## crednerite CuMnO2, transition: Néel
HSE06 fit to orders, Monte Carlo results
remark: from a model that lacks a coupling along its rows
T_N (HSE06, fit to magnetic configurations): 31 K
lab value: Néel temperature = 65 K (crednerite)

## FeVMoO7 (iron vanadium molybdenum oxide) [P-1, no. 2], transition: Néel
HSE06 fit to orders, Monte Carlo results
T_N (HSE06, fit to magnetic configurations): 3 K
lab value: Néel temperature = 10.8 K